Formula, Symmetry, Theory, Result, measured
C12H8Cl5NO, P-1, r2SCAN with spin–orbit coupling, spin splitting of the valence band 0.00 meV; coefficient α of the SOC-induced valence-band spin splitting 0.00 eV Å; magnitude of the conduction-band spin splitting 0.00 meV; spin-splitting strength α in the conduction band 0.00 eV Å, -
TaNb4B6, Cmmm, r2SCAN, Im ε_inter at ħω = 0.5 eV 74; Im ε_inter at ħω = 0.75 eV 44; Im ε_inter at ħω = 1 eV 32; Im ε_inter at ħω = 1.25 eV 27; Im ε_inter at ħω = 1.5 eV 24; Im ε_inter at ħω = 2 eV 19, -
CaLaMg14, P-6m2, r2SCAN, zz component of the Ca electric-field-gradient tensor in its principal axis system 1.18 ×10²¹ V/m²; η of the EFG at Ca 0.00; magnitude of the Ca quadrupole coupling constant 1.17 MHz; highest zero-field quadrupole resonance frequency of the Ca nuclei 0.250 MHz; zz component of the La electric-field-gradient tensor in its principal axis system 3.83 ×10²¹ V/m²; η of the EFG at La 0.00, -
Rb3La2AcTe6, C2/m, r2SCAN+rVV10, valence-band separation Ev1 − Ev2 0.00 eV, -
(N2H5)2(C2N8), P-1, r2SCAN+rVV10, avg. Bader charge (C) 1.05 e; avg. Bader charge (H) 0.49 e; avg. Bader charge (N) -0.58 e, -
LuCmSe3, Cmcm, HSE06, calculated bandgap 1.16 eV, -
Ca2PdGa, P2_1/m, r2SCAN, average Bader volume per Ca atom 16.0 Å^3; average Bader volume per Pd atom 36.0 Å^3; average Bader volume per Ga atom 33.3 Å^3, -
Gd3Y5O12, P1, r2SCAN, bulk-to-shear modulus ratio 2.32; longitudinal speed of sound 6.17 km s⁻¹; vt 3.23 km s⁻¹; average sound speed v_avg 3.61 km s⁻¹; Debye temperature θD 434 K; minimum lattice thermal conductivity κ_min 1.1 W/(m·K), -
Ba2ZnGa4Ge3, P-4m2, r2SCAN, formation energy per atom -0.41 eV atom⁻¹, -
Ta2VO6, C2/m, r2SCAN+U, volume 12.6 Å³/atom, Ta2VO6 (P42/mnm): volume 11.05 Å³/atom (diffraction)
SbH, C2/m, r2SCAN+rVV10 shifted to the HSE06 gap, calculated E_onset − Eg 0.62 eV; direct absorption onset at α = 10 μm⁻¹ 2.46 eV; coefficient of direct absorption for 589 nm light 0.00 per μm; photovoltaic efficiency limit of a 0.5 μm film from direct optical transitions 10.4 %, -
Rb3Ag2CaF9, P-3m1, HSE06, calculated bandgap 0.76 eV, -